First-principles data

| formula | symmetry | system | method | remark | result | experimental value |
|---|---|---|---|---|---|---|
| ZrZn | Pm-3m | - | DFT (r2SCAN) | - | volumetric mass density 7.09 g/cc; E_hull (compound itself excluded from the hull) -29 meV per atom; cohesive energy 3.90 eV atom⁻¹; electronic DOS g(E_F) 0.16 per eV per atom | - |
| MnC2H3PO6·2H2O(011) surface | P21/c, no. 14 | - | r2SCAN+U+rVV10 | - | γ_surf 0.48 J m⁻² | - |
| PmScO3 | Pnma | - | DFT (r2SCAN) | 4f moments left out | magnetization M 0.00 μB/atom | - |
| ZnGaIO6 | P42nm, no. 102 | - | r2SCAN+rVV10 | - | volumetric mass density 6.27 g/cc; E_hull (compound itself excluded from the hull) -4 meV per atom; cohesive energy 3.74 eV atom⁻¹ | - |
| ZnAl2P2S | P3m1, no. 156 | - | derived from a search for surface states (r2SCAN) | - | surface-to-bulk band gap ratio (semilocal DFT) 83 % | - |
| In2Cr3Cl8 | P-3m1, no. 164 | - | r2SCAN+rVV10 | the magnetic order is undecided | maximum magnetic moment on an individual atom 3.45 μB; saturation magnetization 0.41 T; min(E_non-FM) − E_FM 0.4 meV per magnetic atom | - |
| dreyerite (bismuth vanadate) | - | - | r2SCANh | - | calculated E_g^dir 3.60 eV; volumetric mass density 6.31 g/cc; E_hull (compound itself excluded from the hull) -61 meV per atom | density = 6.25 g/cm³ (dreyerite, X-ray) |
| RbCuZrS3 | Pnma, no. 62 | - | hybrid DFT (HSE06) | - | calculated E_g 1.37 eV | RbCuZrS3 (Cmcm): band gap = 1.44 eV (diffuse reflectance) |
| La4ThSe4S4 | I-4, no. 82 | - | r2SCAN+rVV10 | - | formation energy from the elements -2.35 eV atom⁻¹ | - |
| Ti3VReCoO | I41md, no. 109 | - | DFT (r2SCAN) | - | mean atomic volume 13.0 Å^3/atom | - |
| Zn2MnFe3O8 | C2/m | - | r2SCAN+U | - | volumetric mass density 5.30 g/cc; E_hull (compound itself excluded from the hull) 9 meV per atom | - |
| PtIn | P6/mmm, no. 191 | - | DFT (r2SCAN) | - | G 63 GPa; modulus of elasticity in tension 164 GPa | - |
| CaZr4O9 | C2/m, no. 12 | - | DFT (r2SCAN) | - | K_0 154 GPa | - |
| Fe4GeBAs | P4/mbm, no. 127 | - | DFT (r2SCAN) | - | maximum magnetic moment on an individual atom 2.47 μB; saturation magnetization 1.29 T; absolute spin polarisation at the Fermi level 51 %; min(E_non-FM) − E_FM 23 meV per magnetic atom | - |
| Bi2ZnSnO8 | C2/c | - | DFT (r2SCAN) | - | volumetric mass density 8.18 g/cc; E_hull (compound itself excluded from the hull) 65 meV per atom; cohesive energy 3.90 eV atom⁻¹ | - |
| cubic Laves phase yttrium dialuminide | - | elements: metals | DFT (r2SCAN) | - | ΔE for the lowest-energy site swap of two unlike atoms 3.64 eV | - |
| WCrSn | P4/nmm | - | DFT (r2SCAN) | - | volumetric mass density 10.52 g/cc; E_hull (compound itself excluded from the hull) 262 meV per atom; cohesive energy 4.64 eV atom⁻¹; electronic DOS g(E_F) 0.35 per eV per atom | - |
| alumina (Al2O3) | C2/c, no. 15 | (001) face | DFT (r2SCAN) | - | γ_surf 1.34 J m⁻² | Al2O3 (phase not stated): mean surface energy = 0.905 J/m² (polycrystal) |
| Mo6Os7Ir2N3 | P-62m | - | DFT (r2SCAN) | - | K_0 378 GPa | - |
| Lu3Si2 | P4/mbm, no. 127 | - | DFT (r2SCAN) | - | K_0 86 GPa | - |
| Mg10In2O13 | P-1 | - | DFT (r2SCAN) | - | magnetization M 0.00 μB/atom | - |
| Sr3Mg4Be2N6 | C2/m, no. 12 | - | DFT (r2SCAN) | - | magnetization M 0.00 μB/atom | - |
| Pd12Cu3Sb4(0001) surface | P63/m, no. 176 | slab: large | learned potential, on a structure that it relaxed and DFT didn't | - | E_ads(H) from an ML potential on its own relaxed geometry without DFT relaxation -0.56 eV; E_ads(S) from an ML potential on its own relaxed geometry without DFT relaxation -1.23 eV; MLIP-predicted adsorption energy difference (H minus S) at the MLIP-optimized geometry without DFT reoptimization 0.67 eV | - |
| ordered Zr0.125Ti0.875O2 | C2/m, no. 12 | - | DFT (r2SCAN) | - | K_0 195 GPa | - |